MgMn2F6 in R-3, #148 by GW (G0W0@r2SCAN) → calculated band gap 6.60 eV
(11-20) Nb4AlC2As surface in P-6m2, #187, t_film = 8.0 Å by HSE06 → calculated band gap 0.00 eV
Sc2Hf3N4 in P-3m1 by rev-vdW-DF2 → calculated band gap 0.00 eV
CuSiAsS in R3m, #160 by v2-sregTM → calculated band gap 0.29 eV
(11-20) BaAgZn2 surface in R-3m, #166, t_film = 4.5 Å by HISS+SOC → calculated band gap 0.00 eV
zirconium ditelluride in P6_3mc, #186, isolated sheet, 2-layer by HSE06+D3(BJ) → calculated band gap 0.00 eV
RhSbS in P213 by sX-LDA → calculated band gap 1.24 eV
NbS3-I in P-1, sheet, 2 layers by vdW-DF-cx → calculated band gap 0.42 eV; vs lab value: bulk NbS3 (P-1): band gap 1.0 eV (photoconduction edge)
AgZnVO4, (100) film, about 8 Å thick, with Se for the outermost O by HSE06 → calculated band gap 2.44 eV
wurtzite-stannite Cu2CdSiS4 by HSE12s → calculated band gap 2.58 eV; vs lab value: band gap 2.45 eV (orthorhombic)
V3Ru2Fe2 in R-3m, #166 by r2SCAN+rVV10 (remark: doubtful) → calculated band gap 0.00 eV
tungsten tetraboride in Immm, #71 by HSE06 → calculated band gap 0.00 eV
Sc6SnPbS in P3m1, #156 by SCAN → calculated band gap 0.00 eV
(11-20) zinc selenide surface in R3m, #160, t_film = 10.0 Å by HISS → calculated band gap 3.31 eV; vs lab value: bulk ZnSe (F-43m): band gap 2.67 eV (300 K, direct)
HfTaSe2Te2 in C2/m, sheet, 2 layers by HISS → calculated band gap 0.00 eV
(1 1 0) VMo surface in Pm-3m, #221, t_film = 10.7 Å by HSE06 → calculated band gap 0.00 eV
(0 0 1) Au12Ge surface in Im-3, #204, t_film = 11.5 Å by HSE06 → calculated band gap 0.00 eV
MnFe2Ni3 in C2/m, #12 by r2SCAN+rVV10 → calculated band gap 0.00 eV
(11-20) Y2PdAs2 surface in P6_3mc, #186, t_film = 4.2 Å by HSE06 → calculated band gap 1.29 eV
(1 0 0) Ca2PtO4 surface in Pbam, #55, t_film = 14.3 Å by vdW-DF-C09 → calculated band gap 0.59 eV
MgCdHg4Zn2Te8 in Cm by HSE06 → calculated band gap 0.72 eV
(0 1 0) Cd3HgSeTe3 surface in Cm, #8, t_film = 6.8 Å by HISS → calculated band gap 2.23 eV
RuIrCo4 in Amm2, (010) surface, 5.2 Å film by r2SCAN → calculated band gap 0.00 eV
(1 1 0) wolframite-type scandium niobate surface, t_film = 3.7 Å by HSE06 → calculated band gap 5.00 eV; vs lab value: bulk ScNbO4 (monoclinic wolframite-type, P2/c): band gap 4.8 eV (powder, UV-vis diffuse reflectance)